Formula & Space group & Case & experimental value & Functional & Remark & Result \\
\hline
AlIn$_{3}$Ga$_{2}$N$_{6}$ & #1 & - & - & MACE-MPA-0+D3(BJ) (machine-learned potential) & - & E$_{form}$ -0.48 eV/atom \\
Al$_{4}$As$_{3}$Bi & #156 & neutral $\mathrm{v_{As}}$ defect (site 1 of 3), 32-atom host supercell & - & PBE & - & calculated highest occupied to lowest unoccupied eigenvalue gap 0.000 eV \\
LuTiB$_{2}$O$_{6}$ & #148 & - & - & PBEsol & - & calculated band gap E$_{g}$ 0.00 eV \\
TiNbCN & P-6m2 & - & - & r²SCAN & - & DOS near E$_{F}$ (about ±0.4 eV) 0.468 states/eV per atom \\
wurtzite CdTe & P63mc & (10-10) surface, 15.9 Å film & CdTe (F-43m): ionisation energy = 5.8 eV & r2SCAN+D4 & - & ionization energy 5.48 eV \\
TiO (titanium(II) oxide) & #189 & - & TiO (cubic, Fm-3m): formation enthalpy = -519 kJ/mol (298 K) & PBE & doubtful: it includes the strain energy of another functional's geometry & E$_{form}$ -2.60 eV/atom \\
MgCd$_{2}$Zn$_{3}$O$_{6}$(100) surface & #5 & 10.1 Å thick film & - & PBE & - & mean nearest-neighbor separation 1.986 Å; z$_{max}$ − z$_{min}$ of the slab's atomic positions 8.460 Å; shortest nearest-neighbor distance 1.875 Å \\
TiS$_{3}$ (titanium trisulphide) & #11 & - & volume = 18.12 Å³/atom (293 K, diffraction) & r2SCAN+D3(BJ) & - & volume 18.4 Å^3/atom \\